| compound | space group | system | method | remark | result | observed |
|---|---|---|---|---|---|---|
| trigonal TiMo3C2N2 | No. 156 | neutral nitrogen monovacancy (next to 6 Mo), 32-atom supercell, referenced to the pure elements | r²SCAN | - | defect formation enthalpy ΔHf 2.6 eV | - |
| InAl3P3Sb | Pm | - | MACE-MPA-0+D3(BJ) (machine-learned potential) | - | bulk modulus K 83 GPa | - |
| AgGaSSe | I212121 | Hg substituting for Ag, 1 in 10 | mTASK | - | computed widest gap in the density of states around EF 1.553 eV; computed HOMO-LUMO gap 0.000 eV | AgGaSSe (alloy, I-42d): band gap = 2.33 eV (nanostructure, UV-vis absorption edge extrapolation) |
| cubic KReCl6 | No. 225 | - | TM | - | magnetic moment 0.3 μ_B/atom | - |
| Y8Si3Te4Se | R-3m | neutral Y vacancy (next to 3 Si and 3 Te), 32-atom cell, from the pure elements | HSE | doubtful: it includes the strain energy of another functional's geometry | defect formation enthalpy ΔHf 4.6 eV | - |
| hexagonal Ba5Ga2Al3Sn | No. 187 | cadmium at the gallium position, x_Cd = 12.5% | r²SCAN+SOC | doubtful | electronic density of states near the Fermi level (within about 0.4 eV) 0.337 states/eV per atom | - |
| cubic Sc2Ir6B | No. 225 | (111) face, slab thickness = 13.8 Å | r²SCAN+SOC | - | electronic density of states near the Fermi level (within about 0.2 eV) 0.700 states/eV per atom | - |
| monoclinic TiPdAu6 | No. 12 | - | HSE | - | electronic density of states near the Fermi level (within about 0.4 eV) 0.410 states/eV per atom | - |
| Pt2NiZn | I4/mmm | (100) surface, 5.8 Å film | PBEsol+DMFT | - | largest lasting magnetic moment of any d shell in the paramagnetic regime 0.698 μ_B; largest instantaneous d-shell moment m_inst 1.058 μ_B; QP mass enhancement 2.328 | - |
| orthorhombic CaAgAsO4 | No. 63 | - | GGA-PBEsol | - | computed widest gap in the density of states around EF 1.253 eV; computed HOMO-LUMO gap 1.253 eV | - |
| triclinic In2GaAl3Sb6 | No. 1 | neutral aluminum monovacancy (site 3 of 3), cell size N_atoms = 36 | r²SCAN | - | average outward movement of the atoms coordinating the defect site -0.278 Å; largest displacement of a host atom 0.413 Å | - |
| cubic Li4HfTi3Rh4Pb4 | No. 215 | - | r²SCAN | - | formation energy -0.5 eV/atom | - |
| orthorhombic Ir2Ni | No. 71 | - | LDA (VWN) | - | electronic density of states near the Fermi level (within about 0.2 eV) 1.113 states/eV per atom; ⟨vF⟩ 3.651 10⁵ m/s | - |
| orthorhombic ZrAuZn2 | No. 63 | - | PET-OMAD-S (machine-learned potential) | - | volume per atom 16 Å³ per atom | - |
| tetragonal Ti3VMn4 | No. 123 | - | MS1 | - | electronic density of states near the Fermi level (within about 0.4 eV) 1.041 states/eV per atom | - |
| tetragonal HfO2 | No. 137 | - | r²SCAN | - | bulk modulus K 206 GPa | HfO2 (PbCl2 type, Pnma): bulk modulus = 340 GPa |
| tetragonal TiMo2 | No. 139 | (110) face, slab thickness = 4.4 Å | HSE | doubtful: it includes the strain energy of another functional's geometry | γ_surf 2.8 J/m² | - |
| tetragonal TiNb2Mo3 | No. 123 | - | MS-B86bl | - | electronic density of states near the Fermi level (within about 0.2 eV) 1.103 states/eV per atom | - |
| triclinic MnCl2Br2 | No. 2 | niobium at the manganese position, 1/6 substitution | r²SCAN+rVV10 | - | total spin magnetic moment of the cell 16 μ_B; highest spin moment of any atom 3.809 μ_B | - |
| monoclinic Mo4W2Si3 | No. 5 | - | GGA-PBEsol | - | electronic density of states near the Fermi level (within about 0.4 eV) 0.497 states/eV per atom; mixing energy relative to W2Si and Mo2Si in the P-31m structure -6.556 meV atom⁻¹ | - |
| Pd2InAl | - | (110) film, ~9 Å thick, outermost Al replaced by Hf | r²SCAN | - | work function φ 4.2 eV | - |
| hexagonal Ca6PdSb2 | No. 189 | arsenic at the antimony position, 1/6 substitution | r²SCAN | - | electronic density of states near the Fermi level (within about 0.4 eV) 0.542 states/eV per atom | - |
| hexagonal SrPt3Si2 | No. 194 | neutral oxygen interstitial defect, cell size N_atoms = 36 | HSE | doubtful | electronic density of states near the Fermi level (within about 0.4 eV) 0.367 states/eV per atom | - |
| alpha-TeO2 | - | (100) face, slab thickness = 12.1 Å | mBEEF | - | valence band maximum below the vacuum level 6.2 eV | - |
| orthorhombic Li2SrAsH | No. 63 | - | SG4 | - | S-wave velocity of the polycrystalline material 2.958 km/s; Debye temperature from elastic constants 379.7 K | - |
| NaO | Cmce | - | N12-SX | - | computed electronic band gap 4.6 eV | - |
| monoclinic InGa5As5Sb | No. 6 | neutral gallium monovacancy (site 2 of 5), 24-atom supercell, referenced to the pure elements | r²SCAN | doubtful | defect formation enthalpy ΔHf 3.4 eV | - |
| tetragonal Zr5TiZn4 | No. 123 | (110) face, slab thickness = 4.6 Å | HSE12 | - | work function φ 4.1 eV | - |
| monoclinic NiAu2Sn4 | No. 12 | (001) face, slab thickness = 11.5 Å | GGA-PBEsol | - | γ_surf 1.0 J/m² | - |
| monoclinic ZrSnO4 | No. 15 | (001) face, slab thickness = 3.8 Å | GGA-PBEsol | - | γ_surf 0.9 J/m² | - |
| Ni3Sn-type Ni3In | - | (0001) face, slab thickness = 4.2 Å | r²SCAN | - | work function φ 4.6 eV | - |
| orthorhombic Sc3Ir2Co | No. 65 | (010) face, slab thickness = 20.1 Å | r²SCAN | - | electronic density of states near the Fermi level (within about 0.2 eV) 0.424 states/eV per atom; spin polarisation in the vicinity of the Fermi level -11.65 %; highest spin moment of any atom 1.565 μ_B | - |